Simulation summary

| crystal | symmetry | case | theory | volume [Å³/atom] | observed |
|---|---|---|---|---|---|
| La3TiO | Pm-3m | - | r2SCAN+rVV10 | 25.8 | - |
| NbCr2O8 | C2/m | - | r2SCAN+rVV10 | 13.6 | - |
| InPdHo | P-62m | - | DFT-r2SCAN | 21.4 | - |
| LuAP perovskite | - | - | DFT-r2SCAN | 9.9 | - |
| GaInZn2O5 | P6_3/mmc | - | DFT-r2SCAN | 11.7 | - |
| BiSb3Se6 | R3m | - | DFT-r2SCAN | 28.9 | - |
| hexagonal GST-147 | P-3m1 | non-spin-polarized | r2SCAN+D4 | 31.9 | - |
| PtCuAsS2 | Cmc2_1 | - | r2SCANh | 17.4 | volume 17.45 Å³/atom (diffraction) |
| Sr2FeAl3O8 | P21 | - | r2SCAN+U | 14.1 | - |
| Zn2Zr3O | P4_132 | - | revTPSS | 15.9 | - |
| NiCa | R-3m | - | r2SCAN+rVV10 | 24.3 | - |
| Nb3Sr2Li2O10 | I4/mmm | - | DFT-r2SCAN | 12.2 | - |